Simulation summary

Formula & Space group & System & measured & Method & Remark & Result \\
\hline
PdTe & P63mc & - & PdTe (P63/mmc): volume = 21.17 Å³/atom (diffraction) & MS2 & doubtful: it relaxed to a cell whose proportions differ from the given one's by over 8% & cell volume per atom 25 Å³ per atom \\
AuHg2AlS4 & I-42m & on the lattice of AgHg2AlS4 & - & M06-SX & - & computed smallest valence-to-conduction band gap at the same k-point 1.168 eV \\
Rb3ReO4 & Imm2 & - & - & TASK & - & median optical excitation energy 9.110 eV \\
MnFe3PtNi3 & P-4m2 & - & - & PET-OMat-S (machine-learned potential) & - & cell volume per atom 11 Å³ per atom \\
HgPbSSe & R$\bar{3}$m & - & - & GGA-PBEsol & - & mean density of states in a window of roughly ±0.2 eV centred on E$_F$ 0.137 states/eV per atom \\
AsBa$_4$Br$_2$Sb & I$\bar{4}$m2 & - & - & LDA & - & directional harmonic mean hole mass ⟨1/m$_h$*⟩⁻¹ 0.326 m_0 \\
In$_5$Ru$_6$Sn & Cmmm & biaxially strained by +1% in the (001) plane & - & GGA-PBEsol & - & cell volume per atom 16 Å³ per atom \\
AlAsCsH & P3m1 & biaxially strained by +2.4% in the (0001) plane & - & GGA-PBEsol & - & cell volume per atom 25 Å³ per atom \\
B2 PdAl & Pm-3m & -0.5% uniaxial strain along [111] & - & rMS-RPBEl & - & mean density of states in a window of roughly ±0.2 eV centred on E$_F$ 0.312 states/eV per atom; mean carrier speed at the Fermi energy 10.57 10⁵ m/s; strain energy per atom 0.264 meV/atom; uniaxial stress σ (positive in tension) -1.208 GPa \\
Sc3CoPb3Ge2 & P-62m & - & - & LDA & - & mean density of states in a window of roughly ±0.2 eV centred on E$_F$ 0.870 states/eV per atom; highest spin magnetic moment among all atomic sites 0.000 μB \\
C$_4$TaTi$_2$V$_3$ & P$\bar{3}$m1 & under 16 GPa pressure & - & HISS & doubtful: the cell isn't fully relaxed & computed E$_g$ 0.0 eV \\
Al$_5$Co$_2$Ir$_2$Pd & C2/m & - & - & r²SCAN & - & mean density of states in a window of roughly ±0.2 eV centred on E$_F$ 0.239 states/eV per atom; electron spin polarization in an energy window around E$_F$ 39.61 %; highest spin magnetic moment among all atomic sites 1.073 μB \\
CdPb$_4$Se$_5$ & I4/mmm & fixed CdSn$_4$Se$_5$ cell & - & GGA-PBEsol & - & G$_{VRH}$ 30.38 GPa; VRH Young's modulus 79.87 GPa; C$_{11}$ 112.3 GPa; C$_{12}$ 79.45 GPa; C$_{13}$ 21.90 GPa; C$_{33}$ 175.0 GPa \\
K5HF4 & R-3m & - & - & HSE & - & computed smallest valence-to-conduction band gap at the same k-point 5.708 eV \\
ordered K$_{0.5}$Na$_{0.5}$Zn$_{0.5}$Cd$_{0.5}$Sb$_{0.5}$As$_{0.5}$ & P3m1 & - & - & GGA-PBEsol & - & onset of the high-absorption region (α ≥ 10/μm) 1.692 eV; reflectance at 589 nm 41.54 %; refractive index at a wavelength of 589 nm 4.178; imaginary refractive index (589 nm) 1.334; refractive index at a wavelength of 193 nm 1.207; imaginary refractive index (193 nm) 1.925 \\
Cl$_6$Fr$_2$Te & Fm$\bar{3}$m & biaxially strained by +1.6% in the (110) plane & - & HSE & - & computed E$_g$ 3.6 eV \\